Formula; Space group; Case; Theory; Remark; Result; experiment
zirconium indium telluride ZrInTe; I4/mmm; (100) face, 4.0 Å film; r²SCAN+SOC; -; electron work function 4.25 eV; -
vanadium rhodium carbide V2RhC; R3m; (11-20) face, 7.1 Å film; BEEF-vdW; -; density of states within about 0.2 eV of the Fermi energy 1.005 states/eV per atom; -
η-Sn4Au; Ccce; (100) face, 13.1 Å film; HSE06 hybrid DFT; -; calculated electronic band gap 0.00 eV; -
copper iron tin sulphide; P-42m; -; PBEsol+DMFT; -; "largest persistent d-electron local moment in the paramagnet 3.107 μB; largest instantaneous d-shell magnetic moment 3.206 μB"; -
rubidium copper iodide RbCu2I3; Pnma; (100) face, 13.9 Å film; r2SCAN meta-GGA; -; calculated electronic band gap 2.71 eV; -
Y-Ni-Zn-Ga compound Y2Ni3ZnGa4; P-4m2; -; HISS; -; density of states within about 0.4 eV of the Fermi energy 0.440 states/eV per atom; -
Mg-Nb-Pt compound MgNbPt2; P4/mmm; neutral Nb_Mg center, 32-atom cell; DFT (PBEsol); -; density of states within about 0.4 eV of the Fermi energy 0.554 states/eV per atom; -
zirconium titanium telluride ZrTiTe3; P21/m; (100) face, 13.5 Å film; SCAN+rVV10; -; density of states within about 0.2 eV of the Fermi energy 0.763 states/eV per atom; -
Hf-Ti-V-Mo compound HfTiV3Mo2; C2/m; -; r2SCAN meta-GGA; -; "volumetric mass density 8.761 g/cm³; mean NN distance 2.618 Å; lattice constant a 13.06 Å; b lattice parameter 4.416 Å; c-axis lattice parameter 7.662 Å; β angle of the conventional unit cell 101.6 degrees"; -
cesium lanthanum bismuth selenide Cs2LaBiSe4; P2/m; Ge_Bi center, 1 in 4; r²SCAN+rVV10; -; "cell spin magnetic moment 1 μB; maximum local spin moment 0.159 μB"; -
Pt3TeSSe4; P3m1; neutral Te_Se center (site 4 of 4), 36-atom cell; rev-vdW-DF2; -; density of states within about 0.4 eV of the Fermi energy 0.272 states/eV per atom; -
ordered CdS0.75Se0.25; P3m1; neutral Vac_Cd center (site 2 of 4), 32-atom cell; r2SCAN meta-GGA; -; "avg. 1NN radial relaxation around the defect (+ outward, − inward) -0.168 Å; displacement d_max of the most displaced host atom 0.172 Å"; -
tantalum chromium carbide Ta4Cr3C7; R3; vanadium-on-Ta substitution (site 1 of 2), 1 in 8; r²SCAN+rVV10; -; "density of states within about 0.4 eV of the Fermi energy 0.317 states/eV per atom; electron spin polarization in an energy window around EF 13.18 %; cell spin magnetic moment 13.72 μB; maximum local spin moment 2.316 μB"; -
Nb2TiCN2; I4/mmm; (110) face, 4.3 Å film; r²SCAN+SOC; doubtful: it includes the strain energy of another functional's geometry; γ_surf 1.49 J/m2; -
lithium silver iodide LiAg3I4; I-42m; neutral I_i center, 32-atom cell; r2SCAN meta-GGA; -; displacement d_max of the most displaced host atom 2.807 Å; -
potassium magnesium cobalt hydride K2MgCoH6; P-3m1; (11-20) face, 5.7 Å film; DFT-LDA; -; density of states within about 0.2 eV of the Fermi energy 0.451 states/eV per atom; -
ordered Mg0.25Zn0.75O; I4/mmm; -; HISS; -; calculated electronic band gap 4.19 eV; Mg0.25Zn0.75O (alloy, P63mc): band gap 3.83 eV (film, optical absorption)
Ti-Nb-Co-Pt compound Ti2NbCo6Pt3; Pm; -; HSE06 hybrid DFT; -; density of states within about 0.4 eV of the Fermi energy 0.446 states/eV per atom; -
Ir3Zn; I4/mmm; Ga substituting for Zn, 1 in 8; DFT (PBEsol); -; density of states within about 0.4 eV of the Fermi energy 0.595 states/eV per atom; -
Ir-Co-Ni-Ga compound IrCo2NiGa4; R-3m; (10-10) face, 3.6 Å film; MACE-MPA-0 (machine-learned potential); -; γ_surf 1.43 J/m2; -
AlInPSb; P3m1; (11-20) face, 10.6 Å film; r2SCAN meta-GGA; -; EA 3.87 eV; -
Mg9Si5; P63/m; Pb substituting for Mg (4-fold site), 1 in 18; BEEF-vdW; -; density of states within about 0.4 eV of the Fermi energy 0.178 states/eV per atom; -
SnAg2BaS2Se2; C2; (100) face, 8.2 Å film; mBEEF; -; EA 4.00 eV; -
MoSSe; -; P substituting for Se in a sheet, 1 in 12; HSE06 hybrid DFT; -; "calculated largest gap near EF 1.212 eV; calculated E_LUMO − E_HOMO 0.755 eV; cell spin magnetic moment 1 μB; maximum local spin moment 0.305 μB"; -
WAl12; Im-3; Be substituting for Al, 2.08% Be; r2SCAN meta-GGA; doubtful; density of states within about 0.4 eV of the Fermi energy 0.321 states/eV per atom; -
Sc2NiAs; Amm2; (010) surface, 9.1 Å film; r²SCAN+rVV10; -; γ_surf 1.93 J/m2; -
Cd2Pb4Se5Te; P-3m1; (10-10) face, 11.0 Å film; DFT (PBEsol); -; EA 4.43 eV; -
3R-silver nickel oxide; -; -; HSE06 hybrid DFT; -; calculated electronic band gap 0.00 eV; -
Ba2Ag4Sn3Ge; P-4m2; neutral Ag-on-Sn antisite (4-fold site), 30-atom cell, from the pure elements; r2SCAN meta-GGA; doubtful: it includes the strain energy of another functional's geometry; E_f 0.47 eV; -
IrNi; I41/amd; (001) surface, 9.3 Å film; r2SCAN meta-GGA; -; γ_surf 3.15 J/m2; -
Ac4O4BrCl3; I4mm; -; DFT-LDA; doubtful: it includes the strain energy of another functional's geometry; heat of formation -3.45 eV atom⁻¹; -
Pt-Cu-Al compound PtCu2Al; I-4m2; neutral Cu_Al center, 32-atom cell, from the pure elements; PET-OMAD-S (machine-learned potential); -; E_f 1.30 eV; -